1. AlAuTa$_2$ [P4mm]: r2SCAN+SOC (remark: doubtful: it includes the strain energy of another functional's geometry) formation energy -0.20 eV per atom
2. Au$_4$NbTa$_7$ [I4mm]: PBEsol formation energy -0.14 eV per atom
3. Ag$_2$MgSe$_3$SnTe [Cm]: PBEsol formation energy -0.39 eV per atom
4. BiSbSc$_2$Te$_6$ [Pm]: PET-OMat-S+D3(BJ) (machine-learned potential) formation energy -0.69 eV per atom
5. In$_3$Sc$_4$Se$_8$Tl [R$\bar{3}$m]: MACE-MPA-0 (machine-learned potential) formation energy -1.21 eV per atom
6. Cs2RbTaS2Se2 [Fmm2]: LDA formation energy -1.36 eV per atom
7. As$_4$S$_3$Te$_3$ [Cm]: r2SCAN+D4 (remark: doubtful: it includes the strain energy of another functional's geometry) formation energy -0.06 eV per atom
8. AuInMg [F$\bar{4}$3m]: HSE06 (remark: doubtful: it includes the strain energy of another functional's geometry) formation energy -0.42 eV per atom
9. GaLaN$_2$ [P3$_1$21]: r2SCAN formation energy -1.13 eV per atom
10. TaW2Mo [Immm]: r2SCAN formation energy -0.12 eV per atom
11. Cl$_4$HgTi$_2$ [C2/m]: rVV10 formation energy -1.42 eV per atom
12. AgPd$_5$Zn$_4$ [P4/mmm]: MACE-MPA-0 (machine-learned potential) formation energy -0.48 eV per atom
13. Ca$_2$N$_3$Nb [C2/c]: HSE06 formation energy -1.27 eV per atom
14. Co$_2$CuFeGe$_8$La$_4$ [Cm]: MACE-MPA-0 (machine-learned potential) formation energy -0.66 eV per atom
15. Ir$_2$SeTe$_3$Zr$_{12}$ [P$\bar{6}$]: r2SCAN formation energy -0.82 eV per atom
16. InO$_3$Sb [R3c]: r2SCAN formation energy -1.60 eV per atom
17. Pt$_5$U [F$\bar{4}$3m]: MACE-MPA-0 (machine-learned potential) formation energy -0.54 eV per atom
18. Cu$_2$GeSe$_3$ [Cc]: r2SCAN formation energy -0.29 eV per atom; vs measured: formation enthalpy -170 kJ/mol (at 298 K, by electromotive force measurements)
19. LaNa$_2$S$_3$SbTe [Pm]: r2SCAN+D3(BJ)-ATM formation energy -1.40 eV per atom
20. CaGaInLa [F$\bar{4}$3m]: HSE06 (remark: doubtful: it includes the strain energy of another functional's geometry) formation energy -0.53 eV per atom
21. S$_4$Ti$_5$ [I4/m]: HSE06 (remark: doubtful: it includes the strain energy of another functional's geometry) formation energy -1.38 eV per atom
22. Bi$_2$Ge$_4$NbO$_{12}$Ta [P1]: SevenNet-0 (machine-learned potential) (remark: doubtful: it includes the strain energy of another functional's geometry) formation energy -1.67 eV per atom
23. AgCa$_2$Ga$_5$ [Cmcm]: HSE06 (remark: doubtful: it includes the strain energy of another functional's geometry) formation energy -0.39 eV per atom
24. Pt$_2$W [Immm]: HSE06 (remark: doubtful: it includes the strain energy of another functional's geometry) formation energy -0.40 eV per atom
25. As$_2$IrLa [R$\bar{3}$m]: PBEsol formation energy -0.94 eV per atom
26. Ag$_2$BeSe$_4$Sn [I$\bar{4}$2m]: r2SCAN formation energy -0.41 eV per atom
27. Al8N4P2SbAs [Pm]: TM (remark: doubtful: it includes the strain energy of another functional's geometry) formation energy -0.49 eV per atom
28. As$_6$Mo$_3$Nb [Cm]: r2SCAN formation energy -0.37 eV per atom
29. Ga$_2$STe$_4$ [C2/m]: rev-vdW-DF2 formation energy -0.16 eV per atom
30. CaH$_6$RuSr [F$\bar{4}$3m]: HSE06 formation energy -0.71 eV per atom
31. C$_4$NZr$_5$ [Immm]: PBEsol formation energy -1.18 eV per atom
32. TaMo3S4Se4 [Pm]: LDA (remark: doubtful: it includes the strain energy of another functional's geometry) formation energy -0.93 eV per atom